[DFT (LDA)] HfSnS3Se (space group #6): volume = 22.2 Å3/atom
[HSEsol] ordered Hg0.2Zn0.8S0.2Te0.8 (space group #160): computed lowest direct bandgap = 0.657 eV
[DFT-r2SCAN] FeRhCoSi (space group F-43m), -2% uniaxial strain along [001] (remark: without LO-TO splitting): ω_max(Γ) = 300 1/cm
[DFT-PBEsol] stannite-type Cu2ZnGeSe4: volume = 21.4 Å3/atom; vs expt.: volume 21.73 Å³/atom (diffraction)